Calculated properties

- Ge5SiN8 [F-43m]: HSE06 calculated direct band gap 3.294 eV
- 2H-YCuO2, -0.8% axial strain in the [0001] direction: HSE06 calculated direct band gap 4.046 eV, strain-induced change in total energy 0.697 meV/atom, uniaxial stress σ (positive in tension) -1.813 GPa
- orthorhombic Na3Li3TePo2 [Imm2], +0.75% axial strain in the [001] direction: HSE06 calculated direct band gap 2.499 eV
- Hg8S3SeTe4 [P3m1]: LC-ωPBE calculated direct band gap 3.925 eV
- rhombohedral InGaAl3Sb5 [R3m]: HISS calculated direct band gap 1.043 eV
- tetragonal ScAgCr2O8 [I-4m2], under 7.5 GPa pressure: DD-r2SCANH calculated direct band gap 1.494 eV
- monoclinic CsCdInBr2Cl4 [C2]: HSE06 calculated direct band gap 4.543 eV
- monoclinic Cs3RbLi2P2 [Pm], +3% axial strain in the [100] direction: HSEsol calculated direct band gap 1.500 eV
- rhombohedral KTlBa2Br6 [R3]: r2SCAN calculated direct band gap 4.700 eV
- rhombohedral HfSn2Se6 [R-3], +2.4% axial strain in the [11-20] direction: HSE06+D3(BJ) calculated direct band gap 1.017 eV, strain-induced change in total energy 4.114 meV/atom, uniaxial stress σ (positive in tension) 2.194 GPa
- epsilon-InSe: RS-DDH calculated direct band gap 1.210 eV; vs measured: band gap 1.31 eV (4 K, near-band-edge photoluminescence peak)
- orthorhombic Al2BAs3 [Imm2], under biaxial strain of +1% in the (100) plane: HSE06 calculated direct band gap 1.739 eV, strain-induced change in total energy 2.661 meV/atom, direction-averaged in-plane stress σip (positive for tension) 2.174 GPa